Computed values

crystal, space group, system, theory, remark, result, observed
monoclinic intermetallic Cr3Fe2 (100), "C2/m, no. 12", slab thickness = 17.1 Å, DFT (LDA), -, work function 4.6 eV, -
monoclinic CdBiO2Cl, "P2_1/m, no. 11", "2D slab, 1-layer", HSE06@PBE, -, electron affinity 3.5 eV, -
trigonal TaNbC (tantalum niobium carbide), "P3m1, no. 156", "point defect O_i (q = 0), 27-atom host supercell, chemical potentials taken from the elemental phases", SCAN, doubtful: it includes the strain energy of another functional's geometry, formation energy -2.6 eV, -
trigonal GaAlNAs (11-20), "P3m1, no. 156", slab thickness = 7.0 Å, RPBE, -, ionization energy 4.8 eV, -
tetragonal Mo3B2 (molybdenum boride), "P4/mbm, no. 127", "point defect Ga_B, 1 out of 12", RPBE, -, density of states within about 0.4 eV of the Fermi level 0.546 states/eV per atom, -
cubic holmium monosulfide, "Fm-3m, no. 225", -, DFT-PBE, -, lattice constant a 5.577 Å; density 7.542 g/cm³; mean distance to the nearest neighbour 2.789 Å; shortest distance between two atoms 2.789 Å, a = 5.457 Å (cubic)
tetragonal In2GaAs3 (indium gallium arsenide), "I-4m2, no. 119", "(100)-oriented surface, slab thickness = 4.2 Å", PBEsol+D3, -, ionization energy 5.0 eV, -
corundum-type In2O3, R-3c, "Sn substituting for In, 1 in 16", WC, doubtful: it includes the strain energy of another functional's geometry, substitution energy 0.2 eV, -
PtAu3, C2/m, "(010) surface, 4.3 Å film", DFT-PBEsol, -, surface energy 1.6 J/m2, -
Hg2ZnTe3, -, "(010) film, about 13 Å thick ({110} on the underlying cubic axes), with Se for the outermost Te", DFT-PBEsol, -, electron affinity 4.5 eV, -
pyrite-type platinum dibismuthide, "Pa-3, no. 205", -, SCAN, doubtful: it includes the strain energy of another functional's geometry, formation energy -0.3 eV/atom, -
monoclinic SnPtS2Se2, "P2/m, no. 10", -, r²SCAN+D3(BJ), -, computed smallest direct gap 1.403 eV, -
rhombohedral Hf2ZrSe6 (hafnium zirconium selenide), "R-3, no. 148", -, DFT (LDA), doubtful: the gap is so narrow that the bands may be crossed or inverted, computed smallest direct gap 0.945 eV, -
monoclinic WMoSe4 (tungsten molybdenum selenide), "Cm, no. 8", "2D slab, 1-layer", r²SCAN+D3(BJ), -, computed smallest direct gap 1.597 eV, "bulk WMoSe4 (alloy, P63/mmc): smallest direct gap 1.56 eV (optical absorption at room temperature)"
tetragonal intermetallic Ta2NbRu3 (110), "P4/mmm, no. 123", slab thickness = 4.3 Å, DFT-PBE, -, density of states within about 0.2 eV of the Fermi level 1.177 states/eV per atom, -
trigonal Cd3Se2Te (11-20), "P3m1, no. 156", slab thickness = 9.0 Å, DFT-PBE, -, mean distance to the nearest neighbour 2.668 Å; distance between the film's outermost nuclei 7.618 Å; shortest distance between two atoms 2.623 Å, -
Sr2VTaO6, P4/mmm, -, DFT-PBE, -, density of states within about 0.4 eV of the Fermi level 0.223 states/eV per atom; spin polarisation near the Fermi level 71.95 %; largest spin moment on one atom 1.685 μB, -
monoclinic Al4As3P, "Cm, no. 8", -, DFT-PBEsol, -, formation energy -0.5 eV/atom, -
trigonal intermetallic RuIr (10-11), "P-3m1, no. 164", slab thickness = 9.1 Å, DFT-PBEsol, -, density of states within about 0.2 eV of the Fermi level 1.251 states/eV per atom, -
cubic cesium zirconium iodide, "Fm-3m, no. 225", "point defect Sb_Zr, 1 out of 4", DFT-r2SCAN, -, substitution energy 4.4 eV, -
tetragonal intermetallic Fe2CoNi, "P4/mmm, no. 123", -, DFT-PBE, -, lattice constant a 2.898 Å; lattice constant c 5.496 Å; density 8.252 g/cm³; mean distance to the nearest neighbour 2.465 Å; shortest distance between two atoms 2.463 Å, -
rhombohedral intermetallic In5Sn, "R32, no. 155", "point defect O_i (q = 0), (0001)-oriented, in-plane biaxial strain of +2%, supercell size 24 atoms", DFT-r2SCAN, -, density of states within about 0.4 eV of the Fermi level 0.456 states/eV per atom, -
GeSi3, P-4m2, "B substituting for Si (next to 4 Si), 1 in 24", PET-OMat-S (machine-learned potential), -, substitution energy 0.5 eV, -
trigonal MgZnSe2 (magnesium zinc selenide), "P3m1, no. 156", "(11-20)-oriented surface, slab thickness = 10.4 Å", PBE0@PBE, -, computed smallest direct gap 3.963 eV, -
orthorhombic Zr2NiZnGe2 (zirconium nickel zinc germanide), "Immm, no. 71", "(010)-oriented surface, slab thickness = 3.8 Å", DFT-PBEsol, -, density of states within about 0.2 eV of the Fermi level 0.916 states/eV per atom, -
LuGaO3, R3c, -, MACE-MPA-0 (machine-learned potential), -, bulk modulus 151 GPa, -
rhombohedral PdPtF6 (palladium platinum fluoride), "R-3, no. 148", "(11-20)-oriented surface, slab thickness = 5.3 Å", DFT-PBE, -, mean distance to the nearest neighbour 1.929 Å; distance between the film's outermost nuclei 4.937 Å; shortest distance between two atoms 1.873 Å, -
orthorhombic nickel diantimonide, "Pnnm, no. 58", -, DFT-PBE, -, density of states within about 0.2 eV of the Fermi level 0.412 states/eV per atom, -
γ-copper(I) iodide (110), "F-43m, no. 216", slab thickness = 18.9 Å, DFT-r2SCAN, -, computed smallest direct gap 1.931 eV, "bulk CuI (sphalerite, F-43m): band gap 2.95 eV (298 K, direct)"
HfO2, Pca21, "neutral H interstitial, 24-atom cell, O-rich", SevenNet-0 (machine-learned potential), -, formation energy 1.6 eV, -
trigonal Cu2GaAlO4 (copper gallium aluminum oxide), "P-3m1, no. 164", "point defect Sn_Ga, 1 out of 4", revPBE, doubtful: it includes the strain energy of another functional's geometry, substitution energy 2.9 eV, -
tetragonal SnSi3 (tin silicide), "P-4m2, no. 115", "point defect V_Si (q = 0) (next to 4 Si), 32-atom supercell, Si-rich conditions", DFT-r2SCAN, doubtful: it includes the strain energy of another functional's geometry, formation energy 3.9 eV, -